Simulation summary

crystal  symmetry  system  method  remark  result  experimental value
cubic HfNH  F-43m, cubic  -  r2SCANh  -  computed band gap 3.03 eV  -
AgSnTe2  Pmmn  -  r2SCAN  -  centre of the filled Ag d states -4.15 eV  -
tetragonal Ag2B3AsS8  P-4, tetragonal  -  r2SCAN  -  density 3.77 g/cm³; cohesive energy 3.87 eV/atom  -
CaMn2As2  P-3m1  -  PBE  -  formation energy -0.56 eV per atom  -
ramsdellite MnO2  Pnma  -  a study of an altermagnet's splitting in HSE06 (with r2SCAN+U+rVV10's k-mesh correction)  from a coarse k-mesh  mean altermagnetic splitting in HSE06 0.036 eV  -
Lu3Ta2O9(OH)  Cc  -  r2SCANh  -  computed band gap 4.80 eV  -
monoclinic OsO2  C2/m, monoclinic  -  r2SCAN  -  volume 10.5 Å³ per atom  OsO2 (P42/mnm): volume = 10.75 Å³/atom (diffraction)
rhombohedral NaCuNiF6  R3, rhombohedral  transition: Curie  PBE+U linear response  -  Curie-Weiss temperature by linear response -763 K; magnon bandwidth by linear response 242 meV  -
SrCu4As2  R-3m  -  PBE  -  density 6.75 g/cm³; energy above competing phases 34 meV/atom; cohesive energy 3.44 eV/atom; states at Fermi level 0.23 per eV per atom  -
Tl2Cu3O4  I4/mmm  -  rev-vdW-DF2  -  formation energy -0.61 eV per atom  -
tetragonal Cs2Hg6S7  P42nm, tetragonal  -  r2SCAN+rVV10  -  density 6.87 g/cm³; cohesive energy 2.38 eV/atom  density = 6.94 g/cm³ (tetragonal)
monoclinic NaV4O8  Cm, monoclinic  -  r2SCAN+U  -  volume 11.0 Å³ per atom  -
tetragonal ThMnPN  P4/nmm, tetragonal  -  r2SCAN+rVV10  -  magnetic moment 0.00 μB per atom  -
Pb2Ni5O12  P2/m  -  r2SCAN+rVV10  -  magnetic moment 0.00 μB per atom  -
orthorhombic OsIrCu2Zn4  Amm2, orthorhombic  -  r2SCAN  -  magnetic moment 0.00 μB per atom  -
tetragonal MgV3O4  I4/mmm, tetragonal  -  r2SCAN+U  -  volume 9.9 Å³ per atom  -